First-principles data

Q: What does PBE+D3 give for a two-dimensional structure of InGaSeTe (P3m1) (3 layers) (remark: doubtful)?
A: The E_vac − E_VBM is 4.74 eV.

Q: What does rVV10 give for Cl substituting for S (ClS) (site 3 of 4) in WMo₃S₄Te₄ (P3m1) (1 in 16)?
A: The ΔE_sub is 0.72 eV.

Task: estimate the PBEsol result for SnGe₃Te₄ (Cm).
Answer: E_form -0.14 eV atom⁻¹

Task: estimate the r²SCAN result for C substituting for N (CN) in TaMoN (P4/nmm) (1 in 8).
Answer: density of states within about 0.4 eV of the Fermi energy 0.256 states/eV per atom

Q: What does vdW-DF-cx give for Ru₂PAs (Pmc2₁) (remark: doubtful: it includes the strain energy of another functional's geometry)?
A: The E_form is -0.34 eV atom⁻¹.

Q: What does rVV10 give for AlInN₂ (R-3m)?
A: The calculated VBM–CBM gap is 2.10 eV.
Experimentally, Al0.5In0.5N (alloy, wurtzite, P63mc) has an optical gap of 2.56 eV (film, sputtered on sapphire, degenerate n-type 10^20-10^21 cm-3, Burstein-Moss shifted).

Task: estimate the PBE+D3(BJ) result for BiSbS₃ (P2₁/m).
Answer: mean atomic volume 24.8 Å³/atom

Q: What does PBEsol give for In₃GaAl₂As₆ (Pm) (remark: doubtful: the gap is so narrow that the bands may be inverted)?
A: The direction-averaged hole mass mh (harmonic mean) is 0.063 m_e.

Task: estimate the HSEsol result for the (110) surface of chalcopyrite LiGaTe2 (I-42d) (9.1 Å film).
Answer: E_vac − E_VBM 6.21 eV

Q: What does rev-vdW-DF2 give for a neutral Si-site vacancy (VSi) in SiGeO₄ (P-4m2) (24-atom cell)?
A: The average outward displacement of the defect's nearest neighbors is -0.093 angstrom and the largest atomic shift in the host crystal is 0.259 angstrom.

Q: What does LDA give for the (100) surface of Zr₂SiGe (Pmn2₁) (9.6 Å film) (remark: doubtful: it includes the strain energy of another functional's geometry)?
A: The surface energy per unit area is 1.99 J/m2.

Task: estimate the PBEsol result for the (110) surface of θ-Al₂O₃ (8.6 Å film) (remark: doubtful: it includes the strain energy of another functional's geometry).
Answer: surface energy per unit area 2.27 J/m2
In experiments on Al2O3 (phase not stated), the mean surface energy is 0.905 J/m² (polycrystal).

Task: estimate the PBEsol result for LaB2O4Cl (P-1).
Answer: cell length a 4.230 angstrom, b-axis lattice constant 6.583 angstrom and c-axis lattice parameter 8.078 angstrom
In experiments on it, a = 4.235, b = 6.622, c = 8.193 Å (diffraction, on the paper's own axes).

Q: What does rev-vdW-DF2 give for the (11-20) surface of SnGeSeTe (R3m) (6.3 Å film)?
A: The E_vac − E_VBM is 4.74 eV.

Task: estimate the PBEsol result for C substituting for N (CN) (site 2 of 2) in delta3-MoN (1 in 16).
Answer: cell length a 5.680 angstrom, c-axis lattice parameter 5.621 angstrom, average distance from the dopant site to its 6 nearest neighbors 2.147 angstrom and change in average atomic volume 0.212 %

Task: estimate the PBEsol result for Ga substituting for Si (GaSi) in Ge₃Si₃N₈ (R3) (1 in 6).
Answer: cell length a 9.421 angstrom, c-axis lattice parameter 5.792 angstrom, average distance from the dopant site to its 4 nearest neighbors 1.921 angstrom and change in average atomic volume 2.035 %

Q: What does WC give for the (100) surface of γ-P₃N₅ (5.2 Å film)?
A: The E_vac − E_CBM is 4.46 eV.

Q: What does PBE+D3(BJ) give for a sheet of HfSSe (Cm) (1 layer) (remark: doubtful)?
A: The me* is 0.37 m_e.

Q: What does PBE give for the (10-10) surface of 2H-SiC (P6₃mc) (8.0 Å film, hydrogen-capped)?
A: The E_vac − E_CBM is 1.99 eV.

Q: What does PBE+D4 give for a two-dimensional structure of GaS (P-6m2) (1 layer)?
A: The E_vac − E_CBM is 3.72 eV.

Task: estimate the RPBE result for the (10-10) surface of Sc₂GaN₃ (P-3m1) (10.8 Å film).
Answer: E_vac − E_VBM 4.15 eV

Task: estimate the PBE result for the (010) surface of CoNiSi2 (Pmc21) (5.8 Å film).
Answer: surface energy per unit area 2.92 J/m2

Q: What does PET-OMat-S+D3(BJ) (machine-learned potential) give for Si substituting for Ge (SiGe) in phenacite-type Ge₃N₄ (1 in 12)?
A: The ΔE_sub is -2.43 eV.

Task: estimate the LDA result for TaW₃Si₈ (Pmmm).
Answer: density of states within about 0.4 eV of the Fermi energy 0.217 states/eV per atom